ordered Sn0.5Ge0.25Si0.25O2 [No. 82]; DFT-r2SCAN (remark: doubtful: the result may have an error that comes from the set-up or the analysis); average distance from the Sn site to its first coordination shell: 2.148 angstrom
K3SeO4F [No. 140]; DFT-PBEsol; calculated electronic band gap: 4.06 eV
Hf3Si2 [P4/mbm]; DFT-PBEsol; formation energy per atom: -0.87 eV per atom
ordered Zr0.5Ti0.5VPd6 [No. 139]; DFT-r2SCAN; calculated electronic band gap: 0.00 eV
YScInN3 [No. 44]; DFT-PBEsol; me*: 0.38 m_0
CuCl2, sheet, -1.2% uniaxial strain in its plane, at right angles to a shortest lattice vector; HSE03; highest spin magnetic moment among all atomic sites: 0.620 Bohr magnetons
VNi [P4/mmm]; PET-OMat-S (machine-learned potential); incompressibility: 193 GPa
Co3CuMg2 [P3m1], at 4.5 GPa; PBEsol+DMFT; largest long-lived d-shell local moment in the paramagnetic state: 0.772 Bohr magnetons; largest instantaneous d-shell magnetic moment: 1.550 Bohr magnetons; quasiparticle mass enhancement 1/Z: 2.358
PdSi2 [No. 225]; OFR2; density of electronic states g(E) within roughly 0.2 eV on either side of the Fermi level: 0.300 states/eV per atom; mean carrier speed at the Fermi energy: 7.930 10⁵ m/s; energy per atom referenced to the C2/m structure: -15.36 meV per atom
MgHCl [No. 194], ε_biax = +1.5% in the (11-20) plane; DFT-r2SCAN; me*: 0.43 m_0
HfTi2Ni4Sb4 [No. 40]; PET-OMat-S (machine-learned potential); incompressibility: 106 GPa
Ba2Mn2O5 [No. 123]; DFT-HSE06 (remark: not the ground state); calculated electronic band gap: 0.00 eV
HgTl2PbBr4 [No. 12], ε_biax = -1% in the (100) plane; DFT-PBEsol; me*: 0.29 m_0
Ti5Co4Pt [No. 123]; DFT-PBEsol; volume: 13.2 A^3/atom
MgZrPdHg [F-43m]; MS-B86bl; formation energy per atom: -0.54 eV per atom
Ti2ZnGa [No. 123], ε_biax = +1.2% in the (001) plane; DFT-PBEsol; volume: 15.1 A^3/atom
IrCo5Ni [Cmmm]; DFT-PBEsol; net magnetization: 1.17 μB/atom
Zr3Sc3Rh4In6 [No. 38], P = 16 GPa; SCAN+rVV10; calculated electronic band gap: 0.00 eV
DyFe3B2 [No. 191]; PET-OMat-S (machine-learned potential); formation energy per atom: -0.36 eV per atom
cubic quadruple perovskite LaMn7O12, P = 2 GPa; DFT-r2SCAN; length of lattice vector a: 7.438 angstrom; crystal density: 5.775 g/cm³; mean nearest-neighbour distance: 1.981 angstrom; shortest center-to-vertex distance in the La coordination polyhedron: 2.646 angstrom; longest La bond length in the first coordination shell: 2.646 angstrom; volumetric change: -0.954 %
CsInSe [No. 129]; SevenNet-0 (machine-learned potential); formation energy per atom: -0.76 eV per atom
Sc2FeGa4Sn2 [I4/mmm], -0.75% biaxial strain in the (001) plane; DFT-r2SCAN; lattice strain perpendicular to the (001) planes: 0.466 %
LiZrCoPb [No. 131]; DFT-PBEsol; density of electronic states g(E) within roughly 0.4 eV on either side of the Fermi level: 0.449 states/eV per atom; spin polarization near the Fermi level: -25.88 %; highest spin magnetic moment among all atomic sites: 0.635 Bohr magnetons; energy relative to the F-43m ordering: 187.2 meV per atom
Hf2CBi [No. 194]; SevenNet-0 (machine-learned potential); volume: 18.3 A^3/atom
scheelite-type CaMoO4 [I41/a], -2% biaxial strain in the (001) plane; HSE06@PBE; calculated direct band gap: 5.225 eV [lab value: unstrained CaMoO4 (tetragonal scheelite, I41/a): band gap = 4.5 eV (single crystal, optical absorption)]
Ca3NiVO6 [R-3c]; DFT-PBEsol (remark: doubtful); volume: 11.4 A^3/atom
SrNb2O6 [P-31m]; M06-SX; calculated direct band gap: 6.040 eV; 50th-percentile optical transition energy: 10.36 eV [lab value: SrNb2O6 (P21/c): band gap = 4.18 eV (powder, UV-vis diffuse reflectance absorption edge)]
Hg5S2Te3 [I-4m2]; PET-OMat-S (machine-learned potential); modulus of rigidity (Hill average): 12.30 GPa; Young's modulus (Voigt–Reuss–Hill average): 33.32 GPa; elastic stiffness coefficient c11: 61.79 GPa; elastic stiffness coefficient c12: 19.58 GPa; elastic stiffness coefficient c13: 33.41 GPa; elastic stiffness coefficient c33: 46.38 GPa
Rh2NiCuAl4 [Amm2], at 10 GPa; r2SCAN+rVV10+SOC; calculated electronic band gap: 0.00 eV
Mn3FeV2Al2 [No. 69]; PBEsol+SOC (remark: doubtful); net magnetization: 0.36 μB/atom
Mg2Pt2Ga3 [C2/m]; vdW-DF-C09; density of electronic states g(E) within roughly 0.2 eV on either side of the Fermi level: 0.256 states/eV per atom
LaYNi4Ga2 [No. 187], ε_biax = +3.6% in the (0001) plane; TPSS; density of electronic states g(E) within roughly 0.2 eV on either side of the Fermi level: 0.633 states/eV per atom